DFT results

When ordered SnSb0.5As1.5 (space group P-3m1) is calculated with r2SCAN+rVV10, the formation energy is 0.0 eV per atom.
We ran r2SCANh on Ti5V2O13 (space group P-1) and found that its net spin moment is 0.0 Bohr magnetons per atom.
When Sc2NiAl (space group Fm-3m) is calculated with r2SCAN meta-GGA, the V/N is 18 Å³ per atom.
We ran r2SCAN meta-GGA on LuN (space group Fm-3m) and found that its V/N is 13 Å³ per atom. When LuN (Fm-3m) is measured, the volume is 13.53 Å³/atom (diffraction).
When Au3SbS3 (space group R3c) (temperature: 300) is calculated with HSE06 hybrid DFT, the highest principal lattice thermal conductivity at 300 K from the Peierls–Boltzmann equation with the HSE06 hybrid functional is 1.54 W/(m·K), the average lattice thermal conductivity without isotope scattering at 300 K from the Boltzmann transport equation using HSE06 is 1.28 W/(m·K), the four-phonon scattering fraction for heat-carrying phonons at 300 K (BTE, HSE06) is 23.0 %, the MFP below which phonons contribute 50% of κ_lat at 300 K (HSE06, BTE) is 17.0 nm, the lattice thermal conductivity along the a axis at 300 K from the Boltzmann transport equation with HSE06 is 1.14 W/(m·K) and the phononic thermal conductivity κph parallel to the crystallographic b axis at 300 K from the BTE at the HSE06 level is 1.14 W/(m·K).
We ran r2SCAN+rVV10 on Cu7Ni2Te12 (space group P-31m) and found that its formation energy is 0.0 eV per atom.
When ordered Mg0.5Cd0.5S (space group Pmc2_1) is calculated with HSE06 hybrid DFT, the V/N is 24 Å³ per atom.
We ran Boltzmann transport at a constant relaxation time (r2SCAN's bands fitted to HSE06's, with spin-orbit coupling) on zinc-blende indium antimonide (space group F-43m) and found that its doping-optimized n-type power factor at 300 K for a 10 fs scattering time is 0.4 μW/(cm K²), its doping-optimised n-type power factor along the most favourable axis at 300 K for a 10 fs scattering time is 0.4 μW/(cm K²), its power factor S²σ at optimal hole doping at 300 K for a relaxation time of 10 fs is 4.0 μW/(cm K²), its p-type PF_max (best axis, 300 K, τ = 10 fs) is 4.0 μW/(cm K²), its hole m*_cond at p = 10²⁰ cm⁻³ and 300 K is 0.37 m_e and its thermopower at 300 K for hole doping of 10²⁰ cm⁻³ within the constant scattering time approximation is 68 μV K⁻¹.
When chalcopyrite cadmium tin phosphide (space group I-42d) is calculated with HSE06 hybrid DFT, the calculated minimum direct energy gap is 1.20 eV. In the lab, it shows a band gap of 1.17 eV (chalcopyrite, 298 K, direct).
When the (112) surface of YPt2Be2 (space group I4/mmm) is calculated with DFT-LDA, the work function is 4.4 eV.
When PdTa2O6 (space group Immm) is calculated with G0W0 with the Bethe-Salpeter equation (from r2SCAN), the G0W0-BSE energy of the first direct exciton is 1.76 eV and the S1 exciton binding energy on the G₀W₀ band structure is 0.33 eV.
We ran r2SCAN meta-GGA on a (331)-oriented surface of ZrNb3 (space group Fm-3m) and found that its surface energy per unit area is 2.1 J/m^2.
We ran r2SCAN meta-GGA on LiAg3Si2P4 (space group C2) and found that its modulus of rigidity (G) is 39 GPa and its Young's modulus E is 100 GPa.
When Hf2NbC3 (space group P-3m1) is calculated with anisotropic Eliashberg theory in r2SCAN, the anisotropic Eliashberg Tc (r2SCAN) is 3.3 K.
When LiMn2Te3 (space group Imm2) is calculated with r2SCAN, at 300 K with vibrations, the vibrationally corrected r²SCAN volume at 300 K is 31.29 Å³ per atom.
When a (0001)-oriented surface of Sc6IrO12 (space group R-3) is calculated with r2SCAN meta-GGA, the E_vac − E_VBM is 6.3 eV.
We ran HSE06 hybrid DFT on Ag4Bi2O5 (space group Pnna) and found that its calculated bandgap is 1.2 eV.
When cuprous oxide (space group C2/m) is calculated with r2SCAN+U, the V/N is 13 Å³ per atom. When Cu2O (Pn-3m) is measured, the volume is 12.97 Å³/atom (diffraction).
We ran r2SCAN meta-GGA on K3Ba4Mn12Ga4As16 (space group P-3m1) and found that its highest magnetic moment on any atom is 4.05 μB, its spontaneous magnetization is 0.00 T, its absolute value of the spin polarization at EF is 0.00 % and its ferromagnetic stabilization energy relative to the lowest competing magnetic order is -218 meV per magnetic atom.
When Hg2GeTe4 (space group I-4) (temperature: 600, bands: hse06, carriers: holes, doping: 19) is calculated with r2SCAN's bands fitted to HSE06's (with spin-orbit coupling), the band gap used in the calculation (HSE06 with spin-orbit coupling) is 0.54 eV.
When BaSn2S2 (space group P-3m1) is calculated with r2SCAN+rVV10, the V/N is 34 Å³ per atom.
When scandium(III) selenide (space group Fddd) (temperature: 900, bands: hse06, carriers: electrons, doping: 19) is calculated with strained cells' levels (r2SCAN, without spin-orbit coupling), the electron deformation potential is 2.8 eV.
We ran G0W0@r2SCAN on bismuth monotelluride (space group Fm-3m) and found that its excited-electron lifetime at 2 eV from one-shot GW is 4.6 fs, its inelastic mean free path (IMFP) of 2 eV electrons from G₀W₀ is 6.9 nm, its inelastic mean free path (IMFP) of 5 eV electrons from G₀W₀ is 2.7 nm, its τh at 2 eV (G₀W₀) is 14.1 fs and its hot-hole inelastic mean free path λh at 2 eV from one-shot GW is 11.4 nm.
We ran phonons alone in r2SCAN, at 300 K on Hg3InS4 (space group I-42m) and found that its electron MFP at 300 K from r²SCAN is 4.4 nm.
We ran HSE06 hybrid DFT on Ba3Pb2Be4Ti4O17 (space group C2) and found that its calculated minimum direct energy gap is 3.71 eV and its calculated band gap including spin-orbit coupling is 3.57 eV.
We ran r2SCAN meta-GGA on Y2SiO4(CO3) (space group P-1) and found that its net spin moment is 0.0 Bohr magnetons per atom.
We ran r2SCAN, without spin-orbit coupling, over all directions on TlTa3O8F2 (space group Cmmm) and found that its conduction-band effective mass is 0.26 m_e.
We ran Boltzmann equation in PET-MAD, on a structure that the potential relaxed and DFT didn't on LaZnAsO (space group P4/nmm) (temperature: 300) and found that its MLIP-BTE fraction of phonon thermal conductivity arising from intermode tunneling at 300 K is 2.48 %, its relative contribution of four-phonon processes to the scattering of heat-carrying modes at 300 K, from the Boltzmann transport equation with a machine-learned potential is 6.3 %, its phonon mean free path at 50% cumulative lattice thermal conductivity at 300 K (BTE, machine-learning potential) is 21.6 nm, its lattice thermal conductivity κa at 300 K (Boltzmann transport, ML potential) is 7.55 W/(m·K), its bb component of the lattice thermal conductivity tensor at 300 K (BTE with MLIP force constants) is 7.55 W/(m·K) and its c-axis lattice thermal conductivity at 300 K from the Boltzmann transport equation with a machine-learned potential is 2.46 W/(m·K).
We ran r2SCAN meta-GGA on LiIr2SnSi2 (space group P63/mmc) and found that its net spin moment is 0.0 Bohr magnetons per atom.
We ran r2SCAN meta-GGA on SrTa2Si4O14 (space group Amm2) and found that its V/N is 16 Å³ per atom.
We ran r2SCAN meta-GGA on Ba5Ca2Rh3 (space group Cmc2_1) and found that its modulus of rigidity (G) is 11 GPa and its Young's modulus E is 29 GPa.
We ran r2SCAN meta-GGA on the (015) surface of NbW3 (space group Immm) and found that its work function is 4.1 eV.